| Crystal | Space group | System | Method | Result | measured |
|---|---|---|---|---|---|
| rock salt titanium carbide | - | uniaxially strained by +1% along [110] | MEAM (force field) | atomic volume 10.8 Å³/atom | unstrained TiC (Fm-3m): volume = 10.13 Å³/atom (diffraction) |
| ordered Hf0.5Ti0.5Ir | Imma, orthorhombic | - | vdW-DF | near-Fermi-level density of states (DOS, window half-width ≈ 0.4 eV) 0.767 states/eV per atom | - |
| Zr3Te2 | I4/mmm, tetragonal | - | r²SCAN+D3(BJ) | atomic volume 25.4 Å³/atom | - |
| Mo2W | Cmmm, orthorhombic | - | PET-OMAD-S (machine-learned potential) | formation energy per atom 0.00 eV atom⁻¹ | - |
| ordered In0.2Ga0.4Al0.4Sb | R3m, rhombohedral | - | r²SCAN+D4+SOC | computed electronic band gap 0.23 eV | - |
| IrGe2 | Fm-3m, cubic | - | HSE06 | formation energy per atom -0.29 eV atom⁻¹ | - |
| Ti4Mg2CN | P-3m1, trigonal | - | rev-vdW-DF2 | near-Fermi-level density of states (DOS, window half-width ≈ 0.2 eV) 0.700 states/eV per atom | - |
| ordered In0.25Al0.75P | I-42m, tetragonal | - | PET-OMat-S (machine-learned potential) | atomic volume 22.1 Å³/atom | - |